{"compound": "orthorhombic TiSi2O6", "space_group": "C222, no. 21", "system": "(100) in-plane biaxial strain of -1.5%", "method": "optB88-vdW", "remark": "doubtful: the cell isn't fully relaxed", "cell volume per atom [Å3/atom]": 15.5}
{"compound": "cubic FeRu", "space_group": "Pm-3m, no. 221", "method": "PBEsol", "cell volume per atom [Å3/atom]": 12.5}
{"compound": "trigonal NbTaN2", "space_group": "P-3m1, no. 164", "method": "MACE-MPA-0 (machine-learned potential)", "cell volume per atom [Å3/atom]": 10.9}
{"compound": "tetragonal CdSnGe2O4", "space_group": "I4mm, no. 107", "method": "LDA", "cell volume per atom [Å3/atom]": 14.8}
{"compound": "trigonal CdZnTe2", "space_group": "P3m1, no. 156", "method": "bond-order (force field)", "cell volume per atom [Å3/atom]": 30.7}
{"compound": "rhombohedral ZrTa3C4", "space_group": "R-3m, no. 166", "method": "r²SCAN", "cell volume per atom [Å3/atom]": 11.6}
{"compound": "orthorhombic RbKTa2O6", "space_group": "Amm2, no. 38", "method": "MACE-MPA-0 (machine-learned potential)", "cell volume per atom [Å3/atom]": 13.4}
{"compound": "rhombohedral BFO", "system": "at a pressure of 4 GPa", "observed": "BiFeO3 (R3c) at ambient pressure: volume = 12.48 Å³/atom (diffraction)", "method": "PBE", "cell volume per atom [Å3/atom]": 12.3}